Simulation summary

HSEsol+SOC gives Ga2TaNbO8 (P2, no. 3) a calculated lowest direct band-gap energy E_dir of 5.075 eV, a Hill-averaged shear modulus GH of 94.69 GPa, a Hill-averaged Young's modulus of 250.1 GPa, a polycrystalline Poisson's ratio ν (Hill average) of 0.321, a longitudinal wave speed cL in a polycrystal of 7.036 km/s and a transverse wave speed cT in a polycrystalline solid of 3.616 km/s. MN15 predicts that CsRbLi4BiSb (Pmm2, no. 25) (at 4 GPa) has a calculated lowest direct band-gap energy E_dir of 2.246 eV. Experimentally, unstrained ZnSe (F-43m) has a band gap of 2.7 eV (bulk). PBE0-1/3 gives zinc-blende ZnSe (F-43m) (+1.5% uniaxial strain along [001]) a calculated lowest direct band-gap energy E_dir of 3.637 eV. r²SCAN+rVV10 gives Pb2CdTeO6 (Fm-3m, no. 225) a calculated lowest direct band-gap energy E_dir of 2.535 eV. GW (G0W0 from r²SCAN) gives Hg2Mg4SeTe5 (P3m1, no. 156) (+1.6% uniaxial strain along [11-20], other dimensions held) a calculated lowest direct band-gap energy E_dir of 0.742 eV. r2SCAN predicts that LiSr2O6I (R-3, no. 148) has a calculated lowest direct band-gap energy E_dir of 3.481 eV. HSE06 gives Na2CuAg3Cl6 (C2, no. 5) (-2.4% biaxial strain in the (100) plane) a calculated lowest direct band-gap energy E_dir of 2.720 eV. HSE06 gives strontium orthogermanate (Sr2GeO4) (Ama2, no. 40) a calculated lowest direct band-gap energy E_dir of 4.976 eV and an energy difference ΔE with respect to the P21/c phase of 50.24 meV atom⁻¹. Hartree-Fock gives Cu2Al2SeSTe2 (C2) (+1.5% uniaxial strain along [010]) a calculated lowest direct band-gap energy E_dir of 7.756 eV. DD-PBE0 predicts that MgGa2TiO6 (R3, no. 146) (on the lattice of MgAl2TiO6) has a calculated lowest direct band-gap energy E_dir of 6.085 eV. HSE06 gives MgCdTe2 (R3m) (-3% uniaxial strain along [0001]) a calculated lowest direct band-gap energy E_dir of 2.081 eV, a strain energy Es of 4.837 meV atom⁻¹ and a σ (uniaxial, tension positive) of -1.449 GPa. evGW0@r²SCAN gives tetragonal barium tungsten oxide (-1% biaxial strain in the (001) plane) a calculated lowest direct band-gap energy E_dir of 7.463 eV. PBEsol predicts that SnSi2 (I4_1/amd, no. 141) (-1.5% biaxial strain in the (001) plane) (remark: doubtful: the gap is so narrow that the bands may be crossed or inverted) has a calculated lowest direct band-gap energy E_dir of 0.037 eV. LDA (VWN) gives BeZn2S3 (P3m1, no. 156) (at 1 GPa) a calculated lowest direct band-gap energy E_dir of 2.619 eV. evGW0@r²SCAN predicts that Mg3Ga2O6 (R3m, no. 160) (-0.8% biaxial strain in the (0001) plane) has a calculated lowest direct band-gap energy E_dir of 5.046 eV. As measured, SrNbNO2 (alloy, I4/mcm) has a band gap of 1.9 eV (optical absorption edge). GW (G0W0 from PBE) gives SrNbNO2 (P4mm, no. 99) a calculated lowest direct band-gap energy E_dir of 3.252 eV.